Simulation summary

Q: What does r2SCAN+D3(BJ)-ATM give for rhombohedral O6ScY3 (R3) (-0.8% uniaxial strain along [0001]) (remark: doubtful)?
A: The hole mass (harmonic mean over directions) is 2.550 m_e.

Task: estimate the vdW-DF2 result for Zn2Pb3SnS6 (P3m1) (remark: doubtful: this method may have relaxed the cell to another structure than the given one).
Answer: volume 27.0 Å³ per atom

Task: estimate the rVV10 result for CO2-III (Cmce) (at 4 GPa) (remark: doubtful: two programs disagree under rVV10).
Answer: hole mass (harmonic mean over directions) 2.175 m_e

Task: estimate the PET-MAD-S 1.6+D3(BJ) (machine-learned potential) result for tetragonal AlB4N5 (I-4m2) (-1.5% biaxial strain in the (100) plane).
Answer: volume 6.5 Å³ per atom

Task: estimate the DFT-HSE06 result for tetragonal AsAuCa (I41md).
Answer: calculated band gap 0.00 eV

Task: estimate the SevenNet-0+D3(BJ) (machine-learned potential) result for C2H9N4O4Bi (Cc).
Answer: bulk modulus 22 GPa

Q: What does DFT-r2SCAN give for tetragonal Co8TiV3 (P-4m2)?
A: The density of states within about 0.4 eV of the Fermi level is 1.140 states/eV per atom, the spin polarisation near the Fermi level is -13.01 % and the largest spin moment on one atom is 1.582 μB.

Q: What does DFT (LDA) give for CaB2F8 (P-3m1) (+1.6% biaxial strain in the (0001) plane)?
A: The volume is 10.7 Å³ per atom.
Measurements on unstrained CaB2F8 (Pbca) find a volume of 12.56 Å³/atom (diffraction).

Q: What does DFT-PBEsol give for trigonal Nb2ScTa6 (P-3m1) (-1% uniaxial strain along [11-20])?
A: The volume is 18.0 Å³ per atom.

Task: estimate the DFT-PBEsol result for rhombohedral CdSe7Zn6 (R3m).
Answer: bulk modulus 62 GPa

Task: estimate the LMBJ result for high quartz (O2Si) (+2.4% uniaxial strain along [0001]).
Answer: calculated smallest direct gap 9.034 eV
As measured, unstrained O2Si (P42/mnm) has an optical gap of 8.75 eV (single crystal, 290 K, optical absorption threshold).

Task: estimate the DFT-HSE06 result for BaIrRh2In4 (R-3m) (+4.5% biaxial strain in the (11-20) plane, other dimensions held).
Answer: calculated band gap 0.00 eV

Q: What does DFT-PBEsol give for orthorhombic GaRh2Sc (Cmcm)?
A: The lowest optical phonon at the zone centre (negative if imaginary) is 71.02 cm⁻¹.

Q: What does HLE17 give for monoclinic Se7Si5 (C2/m)?
A: The calculated band gap is 0.00 eV.

Task: estimate the rSCAN result for rhombohedral InMoO2 (R-3m).
Answer: density of states within about 0.2 eV of the Fermi level 0.441 states/eV per atom and mean Fermi velocity 5.875 10⁵ m/s

Q: What does DFT-HSE06 give for monoclinic Al2Ti2W (C2/m) (at 15 GPa)?
A: The volume is 14.6 Å³ per atom.

Task: estimate the DFT-HSE06 result for rhombohedral BiO6Sc3 (R-3).
Answer: calculated smallest direct gap 4.081 eV and median energy of the optical transitions 8.635 eV

Q: What does mBEEF give for trigonal Al2Rh2Si (P-3m1)?
A: The formation energy is -0.89 eV per atom.

Task: estimate the SevenNet-0 (machine-learned potential) result for trigonal Co8Nb2NiTi (P3m1).
Answer: formation energy -0.17 eV per atom

Task: estimate the DD-PBE0 result for triclinic C5H7N11O6 (P-1).
Answer: calculated band gap 4.53 eV

Q: What does PET-OMat-S (machine-learned potential) give for trigonal BaSi2 (+1.5% biaxial strain in the (11-20) plane, other dimensions held)?
A: The energy relative to the unstrained cell is 3.659 meV/atom and the mean in-plane stress, positive in tension is 1.452 GPa.

Q: What does mBEEF give for rhombohedral CSc3 (R-3c)?
A: The calculated band gap is 0.00 eV.

Task: estimate the r2SCAN+D4 result for BaSb (P63/mmc).
Answer: volume 43.6 Å³ per atom

Q: What does DFT-r2SCAN give for monoclinic BGa3N3P (Cm) (on the lattice of Al3BN3P) (remark: doubtful: the gap is so narrow that the bands may be crossed or inverted)?
A: The calculated band gap is 0.06 eV.